Computed values

[r2SCAN] CaMgCu2As2 in P-3m1: photon energy at which the absorption coefficient reaches 10 μm⁻¹ = 1.423 eV, reflectance at 589 nm = 44.38 %, n(589 nm) = 4.520, k at 589 nm = 1.426, n(193 nm) = 1.651, k at 193 nm = 2.057
[LDA+U] strontium cobalt fluoride (SrCoF₆) in R-3m: net magnetization = 0.63 μ_B/atom
[SevenNet-l3i5 (machine-learned potential)] Ti-Cr-Ru compound Ti₂CrRu in Fm-3m: min. optical phonon freq. at Γ (imag. as negative) = 122.0 cm-1
[PBEsol] Lu-Fe-In-Ga compound Lu₈Fe₂InGa₅ in I4/mmm: min. optical phonon freq. at Γ (imag. as negative) = 47.93 cm-1
[PBEsol] ScRhGaAl4 in P4/mmm: compression modulus = 107 GPa
[r2SCAN] Nb₃TiSi₂Sn₂ in P3m1: D(E) averaged from about 0.2 eV below to about 0.2 eV above E_F = 0.430 states/eV per atom, Hill shear modulus = 61.84 GPa, modulus of elasticity (Hill average) = 159.7 GPa, single-crystal elastic constant C11 = 170.1 GPa, single-crystal elastic constant C12 = 95.25 GPa, single-crystal elastic constant C13 = 107.5 GPa
[PBEsol] W-Ag compound WAg in Pm-3m: D(E) averaged from about 0.2 eV below to about 0.2 eV above E_F = 1.237 states/eV per atom, avg. Fermi velocity v_F = 3.859 10⁵ m/s
[r2SCAN] Al2Te3 in I41md, +1.2% uniaxial strain along [110]: mean atomic volume = 36.0 Å³ per atom
[PBEsol] Lu2O3 in Cmcm, -1% biaxial strain in the (010) plane: mean atomic volume = 12.3 Å³ per atom; vs lab value: unstrained Lu2O3 (I213): volume 13.94 Å³/atom (diffraction)
[r2SCAN] Rh-Co compound Rh₅Co in P4/mmm, uniaxially strained by -3% along [001], zero transverse strain: D(E) averaged from about 0.4 eV below to about 0.4 eV above E_F = 1.185 states/eV per atom, maximum local spin moment = 2.034 Bohr magnetons
[HSE06] Zn2PbSe4 in I-4: calculated band gap = 0.86 eV
[LDA] Cr-Fe-Al compound CrFe₅Al₂ in I4/mmm: mean atomic volume = 10.6 Å³ per atom
[r2SCAN] Mg2PbZnS4 in Pm: calculated minimum direct band gap = 2.344 eV
[rVV10] niobium tungsten molybdenum selenide (NbWMoSe₆) in P3m1: compression modulus = 50 GPa
[PBEsol] magnesium copper fluoride (MgCu₂F₆) in P-31m: formation energy per atom = -2.06 eV per atom
[rev-vdW-DF2] C₁₀H₈As₃O₆Ta in C2: CBM effective mass = 1.08 m_0